[r2SCAN] CHf4N3 (Cmmm): longest Hf–neighbour distance in the first coordination sphere = 2.298 angstrom
[PBE] AlGa2S6Sc (R3) (remark: doubtful: it includes the strain energy of another functional's geometry): E_f = -1.0 eV atom⁻¹
[RPBE] ordered Zr0.5Ti0.5Se2, sheet, in-plane εxx = εyy = -1%: strain energy Es = 1.714 meV per atom, mean in-plane 2D stress (positive = tensile) = -0.589 N/m
[HSE06@PBE] ordered HfSnS3.5Se0.5 (Cm), +1% biaxial strain parallel to (001): calculated min. direct gap = 1.002 eV
[PBE] ordered Hf0.5Ti0.5Se2 (P-4m2): frequency of the lowest Γ-point optical mode (negative values denote imaginary frequencies) = -87.42 cm⁻¹
[r2SCAN] ordered Mo0.25W0.75S1.5Se0.5 (Cm), under uniaxial strain of -0.8% in the [001] direction: mh* (harmonic average over directions) = 0.690 m_e
[SevenNet-0 (machine-learned potential)] rock-salt ZnO (Fm-3m) (remark: doubtful: it includes the strain energy of another functional's geometry): E_f = -1.3 eV atom⁻¹; vs expt.: ZnO (zincite, P63mc): formation enthalpy = -348.3 kJ/mol (298 K)
[PBEsol] ordered Hf0.25Zr0.25Ti0.5O2 (Cmm2), under uniaxial strain of -1% in the [100] direction: mh* (harmonic average over directions) = 2.316 m_e, strain energy Es = 1.438 meV per atom, σ (uniaxial, tension positive) = -3.989 GPa
[PBEsol] CdPb3Te4 (I4/mmm): E_f = -0.3 eV atom⁻¹
[GFN1-xTB (tight binding)] C7Sn (Cm) (remark: doubtful: it relaxed to a cell whose proportions differ from the given one's by over 8%): θD from elastic constants = 650.9 K
[PBEsol] vacancy-ordered double perovskite Br6Cs2Sn: ρ_calc = 4.547 g cm⁻³, mean NN distance = 2.890 angstrom, unit-cell edge length a = 10.81 angstrom, first-shell ⟨d⟩ at the Br site = 2.624 angstrom; vs expt.: a = 10.79 Å (J1_1 (K2PtCl6 type), diffraction)
[MACE-MPA-0 (machine-learned potential)] Ga2AlSb3 (Imm2), +1% uniaxial strain along [100] (remark: without LO-TO splitting): highest Γ-point phonon frequency = 280 cm⁻¹
[LDA] HMnO2 (P21/c), under uniaxial strain of -1.5% in the [100] direction: longest O–neighbour distance in the first coordination sphere = 1.233 angstrom, mean ε_trans = 0.459 %
[PET-OMAD-S (machine-learned potential)] AlV3 (Pm-3n) (remark: doubtful: the cell is unstable against strain in DFT): GH = 27.40 GPa, aggregate Young's modulus Y (VRH) = 77.46 GPa, elastic constant C11 = 177.6 GPa, elastic constant C12 = 135.2 GPa, elastic constant C44 = 32.56 GPa, VRH Poisson's ratio = 0.413
[PBE] Fe2NiPt (I4/mmm), with the lattice vectors of Fe2CoNi: electronic density of states near the Fermi level (within about 0.2 eV) = 0.618 states/eV per atom, ⟨vF⟩ = 4.018 10⁵ m/s, spin polarisation of the electronic states near the Fermi level = -26.78 %, largest on-site spin moment = 2.602 μB
[r2SCAN+rVV10] Al4P3 (R-3m) (remark: doubtful: it includes the strain energy of another functional's geometry): E_f = -0.3 eV atom⁻¹
[PBEsol] MoSe2, sheet: electron affinity χ = 3.8 eV
[PBE] ordered Rb0.5K0.5DyS2 (C2/m): electronic density of states near the Fermi level (within about 0.2 eV) = 1.207 states/eV per atom, spin polarisation of the electronic states near the Fermi level = -100 %, largest on-site spin moment = 4.814 μB
[r2SCAN] FeS8V4 (F-43m): spin polarisation of the electronic states near the Fermi level = 4.03 %, largest on-site spin moment = 3.436 μB
[r2SCAN] NaCl-type SbSn, under uniaxial strain of -1% in the [001] direction: electronic density of states near the Fermi level (within about 0.2 eV) = 0.384 states/eV per atom, ⟨vF⟩ = 14.49 10⁵ m/s, strain energy Es = 1.133 meV per atom, σ (uniaxial, tension positive) = -1.337 GPa
[HSE06@PBE] Mg2CdZnS4 (Pm), +0.75% biaxial strain in the (010) plane: calculated energy gap = 3.1 eV
[PBE] CaCdGeP2 (P63mc): elastic constant C44 = 20.67 GPa, VRH Poisson's ratio = 0.281, vL (polycrystal) = 4.628 km/s, polycrystalline transverse sound velocity = 2.553 km/s, θD from elastic constants = 293.0 K
[PET-OMat-S (machine-learned potential)] AgIn2Pt4Zn (P4/mmm): GH = 48.17 GPa, aggregate Young's modulus Y (VRH) = 130.8 GPa, elastic constant C11 = 192.5 GPa, elastic constant C12 = 133.4 GPa, elastic constant C13 = 128.4 GPa, elastic constant C33 = 210.0 GPa
[MS2] CoHfSi (F-43m): net magnetization = 0.3 μB/atom
[PBEsol] ordered PbGe0.5Si2.5 (Cm): E_f = 0.3 eV atom⁻¹
[PBE+D3(BJ)] TiPt2Se6 (P-3m1), +1.2% biaxial strain in the (0001) plane: electronic density of states near the Fermi level (within about 0.2 eV) = 0.292 states/eV per atom, strain energy Es = 2.942 meV per atom, average in-plane stress (σxx + σyy)/2 (tensile > 0) = 1.906 GPa
[TPSS] D023 Al3Hf: volume = 17 Å3/atom
[PBEsol] Ge3NiPt7Si5 (Pm), -2.4% biaxial strain parallel to (001): electronic density of states near the Fermi level (within about 0.4 eV) = 0.300 states/eV per atom, strain energy Es = 14.13 meV per atom, average in-plane stress (σxx + σyy)/2 (tensile > 0) = -6.157 GPa
[SCAN] MnSe (I-4m2), +1% biaxial strain parallel to (110): largest on-site spin moment = 4.178 μB
[PBEsol] AsCuMn (Pmm2), +1% biaxial strain parallel to (001): longest As–neighbour distance in the first coordination sphere = 2.646 angstrom, lattice strain perpendicular to the (001) planes = -0.586 %
[GW (G0W0@LDA)] rocksalt ClLi (Fm-3m): calculated energy gap = 9.2 eV; vs expt.: optical gap = 8.6 eV (lowest absorption peak)
[HSE06@PBE] Li16N8Nb2O (R-3): calculated min. direct gap = 4.681 eV